Calculated properties

Ir2Sn3 [C2/c] by r2SCAN+rVV10 => electronic DOS in a window of about ±0.2 eV centered on the Fermi energy 0.341 states/eV per atom
Y2PTe [R-3m] by r2SCAN+SOC => theoretical bandgap 0.0 eV
Ba3Sb2O [Pbam], Bi_Sb (site 1 of 2), 1 in every 16 substituted by r2SCAN => a 12.56 Å, length of lattice vector b 12.82 Å, unit-cell parameter c 5.117 Å, mean dopant–nearest-neighbour distance 2.954 Å, ΔV/V (per-atom volumes) 0.296 %
HfZr2S6 [P-3m1], (11-20) face, film thickness 9.4 Å by HSE06 => valence band maximum below the vacuum level 5.6 eV
LuBi2O4At [P4/mmm], Pb substituting for Bi, 1 in 8 by BEEF-vdW (remark: doubtful) => total spin magnetic moment of the cell 0.332 Bohr magnetons, maximum spin magnetic moment on a single atom 0.077 Bohr magnetons
Pd3PtS8 [C2/m] by PBEsol => E_f -0.3 eV atom⁻¹
HfTi2MoN4 [P-3m1], (11-20) face, film thickness 4.4 Å by PBEsol => surface energy per unit area 2.7 J m⁻²
BaRhSbO6 [P312], Pt_Rh, 1 in every 6 substituted by PET-OMat-S (machine-learned potential) => energy of substitution 0.5 eV
Zr2TiS6 [P-3m1] by r2SCAN+D3(BJ) => a 3.596 Å, unit-cell parameter c 17.33 Å
CuAl2-type iron digermanide, Li_Ge, 1 in every 16 substituted by PBEsol => electronic DOS in a window of about ±0.4 eV centered on the Fermi energy 0.527 states/eV per atom, near-EF spin polarization -25.87 %, total spin magnetic moment of the cell 9.177 Bohr magnetons, maximum spin magnetic moment on a single atom 1.330 Bohr magnetons
CaY3, slab model of the (0001) surface, film thickness ca. 11 Å, {0001} surface in the underlying hexagonal setting, Sr substitution at the outermost Ca positions by PBEsol => theoretical bandgap 0.0 eV
γ′-gallium(II) selenide by HSE06+D3(BJ) => B0 37 GPa [experiment: GaSe (P-6m2): bulk modulus = 28.6 GPa (the Reuss average, which is a lower bound, from measured elastic constants)]
Fe3Pd5 [Cmmm], neutral V_Fe (next to 4 Fe and 8 Pd), Pd-rich limit, 32-atom supercell by r2SCAN => defect formation enthalpy ΔHf 0.8 eV
MnP-type platinum monogermanide, (110) face, film thickness 6.2 Å by HSE06 => electronic DOS in a window of about ±0.2 eV centered on the Fermi energy 0.293 states/eV per atom
GaAl5N4P2 [P3m1], neutral Al-on-P antisite (next to 4 Al), 36-atom cell by HSE06 => theoretical highest occupied to lowest unoccupied eigenvalue gap 0.000 eV
Sr2PbO4-type cadmium orthostannate, neutral V_Sn, 28 atoms/cell by HSE06 => theoretical highest occupied to lowest unoccupied eigenvalue gap 0.710 eV, total spin magnetic moment of the cell 4 Bohr magnetons, maximum spin magnetic moment on a single atom 0.892 Bohr magnetons
InSiO3 [P-31m] by PBEsol => C13 60.73 GPa, C33 186.2 GPa, C44 25.42 GPa, Poisson's ratio νH in the Hill approximation 0.317, speed of sound (longitudinal, polycrystalline) 6.439 km s⁻¹, transverse acoustic velocity vT in polycrystalline form 3.330 km s⁻¹
Ta5B2P [Fmmm], Sn_Ta (4-fold site), 1 in every 20 substituted by r2SCAN => energy of substitution 4.5 eV
Zr3S5Te, P substituting for S (site 1 of 2) in a sheet, 1 in 20 by r2SCAN => a 6.469 Å, thickness d from the bottommost to the topmost atom 3.409 Å, average bond length at the dopant site (3 nearest neighbors) 2.541 Å, areal strain based on area per atom -0.555 %
Hf9BiSi5 [C2/m], far pair by r2SCAN => electronic DOS in a window of about ±0.4 eV centered on the Fermi energy 0.562 states/eV per atom, binding energy Eb of the defect pair (negative for attraction) -0.119 eV
Fr2PtCl6 [Fm-3m], Se_Cl, 1 in every 24 substituted by HSE06 (remark: doubtful) => theoretical largest energy gap near the Fermi level 1.563 eV
LiBaP [P-6m2], (11-20) face, film thickness 17.5 Å by HISS => theoretical bandgap 1.4 eV
Pt5S8Se2 [P-3m1], Sb substituting for S (site 1 of 4), 1 in 24 by r2SCAN+D3(BJ) => a 3.609 Å, unit-cell parameter c 25.16 Å, average bond length at the dopant site (3 nearest neighbors) 2.594 Å, ΔV/V (per-atom volumes) -0.697 %
gamma′-TaCo3, Au_Co, 1 in every 24 substituted by r2SCAN => electronic DOS in a window of about ±0.4 eV centered on the Fermi energy 0.794 states/eV per atom